Calculated properties

Task: estimate the transition-state theory on optB88-vdW//r2SCAN+rVV10 result for the reaction [C4H7O]* + Hf(NMe2)4 → NMe2* + [C4H7O]Hf(NMe2)3* (Hf(NMe2)4 = tetrakis(dimethylamido)hafnium) at a full inhibitor layer of butanal (bound by butanal → C4H7O* + ½ H2; 3.8 per nm²), less one molecule per cell, on bare Ru(0001) (1.57 nm² cell, gas at 10 Pa) (remark: not checked against measurements; from a constrained structure, not a true saddle; the product can fall back, so it assumes a further step that takes 1 s; with estimated vibrations).
Answer: base-10 logarithm of the per-site net rate in s⁻¹ at 150 °C, assuming no competing reactions -2.0, base-10 logarithm of the per-site net rate in s⁻¹ at 250 °C, assuming no competing reactions -3.1 and base-10 logarithm of the per-site net rate in s⁻¹ at 350 °C, assuming no competing reactions -5.3

Q: What does r2SCAN meta-GGA give for substitutional C on the O site next to substitutional B on the Si site (C_{O}–B_{Si}) in alpha-quartz silica (charge +1, C1 symmetry, atom: the defect's C, with 1 O, 1 B and 1 Si as neighbours)?
A: The single-atom spring constant k_max along the stiffest direction with all other atoms clamped is 58.9 eV/Å², the middle eigenvalue of the on-site force-constant matrix with all other atoms held fixed is 31.8 eV/Å² and the on-site force constant along the softest direction (all other atoms fixed) is 15.2 eV/Å².

Task: estimate the ωB97M-V//ωB97X-D3(BJ) result for the gas-phase EI fragmentation pathway IrHF + e⁻ → IrH + F⁺ + 2e⁻ (remark: not checked against measurements; a ground state's spin is unsure).
Answer: thermochemical threshold Eth(0 K) 21.42 eV

Task: estimate the transition-state theory on rev-vdW-DF2 with r2SCAN+rVV10's prefactor result for an isolated In adatom on the bare InAs(110) surface (remark: the same calculation in r2SCAN+rVV10 missed its lab check on barriers; only a scale, as the barrier is under 3 kT).
Answer: surface-diffusion hop rate per path, lowest-barrier direction, 400 °C 7.3e+10 s⁻¹

Task: estimate the r2SCAN+rVV10 result for Y(MeCp)3 adsorbed on hydroxylated α-Al2O3(0001), with 15.3 bridging OH per nm² (undissociated, 0.73 molecules/nm²).
Answer: slab deformation energy 0.02 eV, adsorbate strain energy (distortion/interaction analysis) 0.08 eV, interaction energy between the deformed adsorbate and the deformed surface -1.04 eV and ΔEc,nl on adsorption (nonlocal dispersion term) -0.69 eV

Task: estimate the rev-vdW-DF2 result for the CCHCC/W(110) adsorption system.
Answer: d(C_ads–W_surf), shortest 2.06 angstrom, longest C-C bond length in the adsorbate 1.46 angstrom and r(C–H) within the adsorbate 1.10 angstrom

Task: estimate the ωB97M-V//ωB97X-D3(BJ) result for the gas-phase dissociation GaCl(NEtMe) → GaCl + NEtMe (remark: not checked against measurements).
Answer: bond dissociation energy at 0 K 0.72 eV

Task: estimate the DFT (PBEsol) result for atomic site-swapping disorder in cubic trimolybdenum silicide in Pm-3n (S_LRO = 0.89, versus 1 for the ordered crystal and 0 for random site occupancy).
Answer: root mean square deviation (RMSD) of atomic positions from the lattice sites 0.04 angstrom and largest principal strain against the perfect crystal at equal volume (in any cell, uncertain by up to 2 points) 0.3 %

Task: estimate the r2SCAN + one-dimensional multiphonon theory with HSE06 coupling result for interstitial C next to interstitial H in diamond cubic Si in Fd-3m (net spin 1 μB at charge 0 and 0 μB at charge -1) (remark: one charge would lose its carrier to a band; such values missed their lab check badly, and real capture can be far faster).
Answer: electron-capture cross section of the 0 charge state at 300 K, direct multiphonon process 9.4e-16 cm²

Q: What does r2SCAN meta-GGA give for tetragonal Li2CuSn2 in I41/amd?
A: The a-axis length is 4.420 angstrom and the lattice constant c is 19.283 angstrom.
When Li2CuSn2 (I41/amd) is measured, a = 4.426, c = 19.409 Å (single crystal, single-crystal X-ray diffraction).

Task: estimate the PBEsol ΔSCF on r2SCAN+rVV10 geometries result for a C atom (in C9H10O2Ru; bonded to 3 H and C) of reacted RuCpEt(CO)2 (inserted into a surface Si-N bond) on a-Si3N4 with 4.3 NH2/nm² and 4.3 NH/nm² (coverage = 0.86/nm2) (remark: its lab check passed, but had no case like this; one small patch, and a learned potential made the glass; the surface is metastable, as it has a lower form; other products may be lower).
Answer: carbon 1s ionisation energy referred to the adsorbate-free surface's vacuum level after calibration against a single measured line 288.32 eV

Q: What does r2SCAN on r2SCAN+rVV10 geometries give for a C atom (bonded to H and 2 C; one of 5 alike) of intact adsorbed aniline on fluorinated (-111) facet of m-HfO2 (θ_F = 18.3 nm⁻²) (coverage = 0.76/nm2) (remark: the surface is metastable, as it has a lower form; a bond of the surface opens)?
A: The C Bader charge (ground state) is -0.04 e, the Bader charge on core-ionised C, counting the hole's positive charge is -1.24 e, the number of electrons gained by the adsorbate on core-hole formation from Bader analysis, which overestimates the charge transfer is 0.10 and the range of initial-state C 1s core-level shifts among like atoms (max − min) is 0.29 eV.